DFT results

compound, symmetry, system, functional, remark, result, lab value
Ge4SSe3, Pm, -2% uniaxial strain along [010], rev-vdW-DF2, -, calculated band gap 0.77 eV, "GeS0.25Se0.75 (alloy, Pnma): band gap 1.27 eV (nanostructure, diffuse reflectance)"
rhombohedral Lu6MoO12, R-3, -1% uniaxial strain along [0001], DFT (r2SCAN), doubtful, hole mass (harmonic mean over directions) 2.121 m_e, -
Co2Cu4Al, C2/m, -, EAM (force field), doubtful: it relaxed to a cell whose proportions differ from the given one's by over 8%, volume 12.3 Å³ per atom, -
Fe2Co2Cu5Au3, Cm, -1.5% biaxial strain in the (001) plane, DFT-PBEsol, -, net magnetic moment 0.74 μB per atom, -
Tl2In2SbTe3, Imm2, -, DFT (r2SCAN), -, density of states within about 0.2 eV of the Fermi level 0.341 states/eV per atom, -
Hf3NbCN3, Amm2, -, DFT (r2SCAN), -, calculated band gap 0.00 eV, -
ordered Al2Te1.5Se1.5, Cm, -, hybrid DFT (HSE06), -, volume 30.6 Å³ per atom, -
B2 NiMn, Pm-3m, -0.5% biaxial strain in the (001) plane, DFT (LDA), -, density of states within about 0.2 eV of the Fermi level 0.973 states/eV per atom; mean Fermi velocity 2.983 10⁵ m/s; spin polarisation near the Fermi level -39.86 %; largest spin moment on one atom 3.271 μB; magnetocrystalline anisotropy (positive for an easy axis) -0.013 meV/atom; magnetocrystalline anisotropy per volume (positive for an easy axis) -0.183 MJ/m³, -
Al2W2O7, C2/m, at 2.5 GPa, r2SCAN+SOC, -, volume 10.9 Å³ per atom, -
Co2Pt2NiAl, C2/m, spins 120° spiral, DFT-PBEsol, doubtful, energy relative to the parallel start 140.8 meV per Co atom, -
RbBrCl2, R-3m, +2% biaxial strain in the (0001) plane, rMGGAC, -, mean electron effective mass 1.40 electron masses, -
In2GaSe2S, P3m1, -, rev-vdW-DF2, -, calculated band gap 0.32 eV, -
Fe3GaC2, P63/mmc, -, DFT-PBEsol, -, density of states within about 0.4 eV of the Fermi level 0.695 states/eV per atom; spin polarisation near the Fermi level -31.25 %; shear modulus (Hill average) 80.45 GPa; Young's modulus (Hill average) 214.6 GPa; elastic constant C11 332.4 GPa; elastic constant C12 175.0 GPa, -
RuPtNiAl, F-43m, -, DFT (r2SCAN), -, lowest optical phonon at the zone centre (negative if imaginary) 138.6 cm⁻¹, -
NbGe2, I4/mmm, -1.5% biaxial strain in the (001) plane, PBEsol+DMFT, -, largest lasting moment of a d shell in the paramagnet 0.060 μB; largest instantaneous moment of a d shell 1.728 μB; mass enhancement of the quasiparticles 1.072, -
TaCo2, Fd-3m, -3% uniaxial strain along [111], PBEsol+DMFT, -, largest lasting moment of a d shell in the paramagnet 0.281 μB; largest instantaneous moment of a d shell 1.477 μB; mass enhancement of the quasiparticles 1.362, -
Pb2ZnO2Cl2, C2/m, -, r2SCAN+rVV10, -, hole mass (harmonic mean over directions) 1.068 m_e, -
KZn2I5, C2, -, hybrid DFT (HSE06), -, mean distance from the K site to its 14 nearest neighbours 4.455 Å, -
Ti2SSe3, P2/m, -, hybrid DFT (HSE06), -, calculated band gap 0.34 eV, -
RbNaIrF6, P312, -, SevenNet-0 (machine-learned potential), -, elastic constant C44 8.99 GPa; Poisson's ratio (Hill average) 0.335; longitudinal speed of sound in a polycrystal 2.802 km/s; transverse speed of sound in a polycrystal 1.397 km/s; elastic Debye temperature 174.7 K, -
Mn2Ge, P63/mmc, spins alternating (11-20) planes, BEEF-vdW, -, net magnetic moment 0.00 μB per atom, -
ordered CdSe0.5Te0.5, Pmmn, -, DFT (LDA), -, density of states within about 0.2 eV of the Fermi level 0.377 states/eV per atom, -
Li2MnSnSe4, I-4, +3% biaxial strain in the (110) plane, HSE12s, -, largest spin moment on one atom 4.559 μB, -
Mn2MoN, R3m, -2% biaxial strain in the (11-20) plane, DFT-PBEsol, -, lattice constant c 20.13 Å; density 8.967 g/cm³; mean distance to the nearest neighbour 2.104 Å; shortest distance from N to its first shell of neighbours 1.922 Å; longest distance from N to its first shell of neighbours 1.972 Å; strain normal to the (11-20) plane 1.903 %, -
Rb3BiAs6Se12, P-3, on the lattice of K3BiAs6Se12, DFT (LDA), -, calculated band gap 1.41 eV, -
Sn4TeS7, R3m, -, MS1, doubtful: it includes the strain energy of another functional's geometry, formation energy -0.04 eV per atom, -
Sr4Zr3SnO12, P4/mmm, at 2 GPa, DFT (r2SCAN), -, volume 13.9 Å³ per atom, -
ordered Cd0.5Hg0.5Se0.5Te0.5, Pmm2, +2% biaxial strain in the (010) plane, DFT (r2SCAN), -, volume 33.0 Å³ per atom, -
Zr2AgNi3In2, P-4m2, -, hybrid DFT (HSE06), -, density of states within about 0.2 eV of the Fermi level 0.466 states/eV per atom, -
CSi5, P3m1, -, DFT-PBEsol, -, density of states within about 0.4 eV of the Fermi level 0.116 states/eV per atom, -
LaFeCN, P4/nmm, -, DFT-PBEsol, -, volume 11.9 Å³ per atom, -
Li2ZnTi3O8, P213, +0.8% biaxial strain in the (001) plane, rigid-ion Morse (force field), doubtful: the cell isn't fully relaxed, "energy relative to the unstrained cell 0.764 meV/atom; mean in-plane stress, positive in tension 1.368 GPa", -